DFT results

transition-state theory on HSE06-D3(BJ)//r²SCAN+rVV10 gives MoF6 adsorbed on a full inhibitor layer of (dimethylamino)trimethylsilane (bound by SiMe3(NMe2) + H* → SiC3H9* + C2H7N; 2.7 per nm²), less one molecule per cell, on amorphous Al$_2$O$_3$ with 7.2 OH/nm² (lateral cell area 1.11 nm², under 10 Pa of gas) (remark: not checked against measurements; one patch of a glass that a learned potential made; the slab has a lower form; with estimated vibrations) a log10 θ$_{eq}$ of the intact molecule at 400 °C, neglecting reactions of -7.0.
PBEsol predicts that anatase TiO$_2$:Gd (2 Gd replacing Ti, 1 O vacancy, 16-formula-unit cell) (energetically preferred among sampled configurations, mechanically free, P1 structure, axes a ≤ b of the anatase parent cell) (remark: the same calculation in PBEsol on the r2SCAN+rVV10 structure missed its lab check; the anatase cell is probably only metastable) has an ε$_∞$,aa of 5.82, a high-frequency dielectric constant along b of 6.05 and an ε^∞_cc of 5.52.
rev-vdW-DF2//r²SCAN+rVV10 gives SiMe3(OMe) adsorbed on amorphous Si3N4 with 4.3 NH2 and 4.3 NH per nm² (not dissociated, surface concentration 0.86E14 cm-2) (remark: not checked against measurements; one small patch, and a learned potential made the glass; the surface is metastable, as it has a lower form) an adsorption energy (negative if bound) of -0.61 eV.
r²SCAN with semicore states gives an O atom (bonded to 1 In and 3 Zn at 1.93 to 2.21 Å) in amorphous InGaZnO4 of low density (5.24 g/cm³) (defect-free, quenched sample 1) (remark: such values missed their lab check; a learned potential made the glass) a ¹⁷O quadrupolar coupling constant C_Q of 1.98 MHz.
r²SCAN ΔSCF on r²SCAN+rVV10 geometries gives a Cl atom (in Cl4Ta; bonded to Ta, and to 2 Mo of the surface; one of 2 alike) of the adsorbed product of the step TaCl5 → TaCl4* + Cl* on bare Mo(110) (coverage 0.89 per nm²) (remark: its lab check passed, but had no case like this; the product may have lower forms) an E$_B$(Cl 2p3/2) (E$_F$ = 0, calibrated to one experimental line) of 199.23 eV.
B2GP-PLYP-D3(BJ)//ωB97X-D3(BJ) predicts that the gas-phase dissociative electron attachment e⁻ + Co(CO)2(NO)(N2) → Co(CO)(NO)(N2)⁻ + CO (remark: not checked against measurements; the double hybrid and the other functionals disagree) has a 0 K thermochemical threshold energy of 0.89 eV.
In experiments on Au2ScAl (Fm-3m), a = 6.526 Å (polycrystal, powder X-ray diffraction). RPBE gives Heusler Au$_2$ScAl a cell length a of 6.654 Å.
r²SCAN+rVV10 predicts that the reaction H(g) + Cl* → HCl(g) (abstraction by a radical) at a surface Si atom on Cl-covered Si(001)-2×1, strained by +1.5% in its plane (2.44 nm² cell) has a zero-point correction to E$_a$ from the adsorbed state of 0.00 eV, a zero-point vibrational energy (ZPVE) correction to the TS energy, relative to the separated reactants of 0.02 eV, a ZPE contribution to the adsorption energy of the precursor state before reaction of 0.02 eV and a ΔZPE of reaction (separated reactants → separated products) of 0.14 eV.
HSE06-D3(BJ)//r²SCAN+rVV10 predicts that tricarbonyl(trimethylenemethane)ruthenium adsorbed on a full inhibitor layer of 3-hexyne (bound by hexyne + H* → C6H11*; 2.5 per nm²) on amorphous HfO$_2$ with 6.7 OH/nm² (in-plane cell area 1.19 nm²) (remark: not checked against measurements; one patch of a glass that a learned potential made) has a molecular adsorption energy, E(surface + molecule) − E(surface) − E(molecule) of -0.60 eV.
transition-state theory on optB88-vdW//r²SCAN+rVV10 gives the reaction MoCl5 → MoCl4* + Cl* at a full inhibitor layer of thiophene (bound by thiophene → C4H3S* + ½ H2; 3.9 per nm²), less one molecule per cell, on clean TiN(100) surface (lateral cell area 1.78 nm², under 10 Pa of gas) (remark: not checked against measurements; its electronic state is in doubt; with estimated vibrations) a log10 of forward reaction events per site per second at 400 °C, disregarding the reverse reaction of 4.1.
r2SCAN gives monoclinic (P21/c) Hf$_{0.5}$Zr$_{0.5}$O$_2$ with Gd on 6.25% and Sc on 6.25% of cation sites and compensating vacancies on 3.12% of O sites (fully relaxed, single Hf$_{14}$Zr$_{14}$Gd$_2$Sc$_2$O$_{62}$ SQS) a direction-averaged clamped-strain static permittivity of 18.5, a lowest principal static dielectric constant at constant strain of 15.7, a middle eigenvalue of the static dielectric tensor at fixed strain of 19.0 and a largest principal static ε$_r$ at constant strain of 20.7.
HSE06 gives interstitial O in wurtzite ZnO (P63mc) (charge +1, spin 1/2, about C1 symmetry, nucleus: Zn with 4 O at 1.92 to 2.10 Å, 2.1 Å from the atom with the most spin) (remark: the isotropic part lacks core polarization) a principal component of A(⁶⁷Zn) with the smallest absolute value of -5.24 MHz, a principal component of A(⁶⁷Zn) with the second-largest absolute value of -12.5 MHz and a zinc-67 hyperfine interaction along the principal axis of strongest coupling of -14.1 MHz.
harmonic transition-state theory on optB88-vdW//rev-vdW-DF2 predicts that the reaction Mo(NH)Br4* → Mo(NH)Br3* + Br* on Mo/N-terminated β-Mo2N(001) (remark: the same calculation in rev-vdW-DF2 missed its lab check on barriers; the program warned about an electronic state) has a log10 of the reverse reaction rate per site in s⁻¹ at unit coverages and 300 °C of 1.9.
DD-r²SCAN predicts that the hydrogen-gallium pair ($\mathrm{H_{i}}$–$\mathrm{Ga_{Si}}$) in α-quartz SiO$_2$ (spin state with total moment 1 μB for defect charge -1 and 0 μB for defect charge -2, metastable form of the defect at charge -1) (remark: one charge is never the lowest (negative U); the pair isn't bound at some charges; one vibration describes it poorly; such values missed their lab check) has a Huang–Rhys factor on the q = -1 potential energy surface, starting from the q = -2 structure of 73, a ħΩ (charge -1, -1/-2 configuration coordinate) of 34 meV, a Huang–Rhys factor on the q = -2 potential energy surface, starting from the q = -1 structure of 42, a ħΩ (charge -2, -1/-2 configuration coordinate) of 58 meV and a 0 K emission peak width (FWHM) for capture of a VBM hole by the -2 charge state of 0.74 eV.
HSE06 + Boltzmann transport with a constant mean free path gives Y3Pd4 (R-3) (r2SCAN structure) (remark: the same calculation in r2SCAN missed its lab check; the mean Hall coefficient's sign depends on the scattering that is assumed) an ordinary Hall coefficient R$_0$ at 295 K in a weak field parallel to a (negative for electron-like carriers) of 1.36 ×10⁻¹⁰ m³/C, an ordinary weak-field Hall coefficient at 295 K with the field along the c axis (negative for electron-like carriers) of 4.78 ×10⁻¹⁰ m³/C and a direction-averaged ordinary low-field Hall coefficient R$_H$ at 295 K (negative for electrons) of 2.50 ×10⁻¹⁰ m³/C.
r²SCAN+rVV10 gives single Pt atom on free-standing monolayer 1H-MoS$_2$ with one S of the top layer substituted by O (initial adsorption site, atom arriving from below) a QTAIM charge of Pt of 0.10 e, a Hirshfeld spin moment of Pt of 0.00 μB, a total spin moment of the cell of 0 μB, a d$_{min}$(Pt–S) of 2.28 Å and a d$_{min}$(Pt–Mo) of 2.71 Å.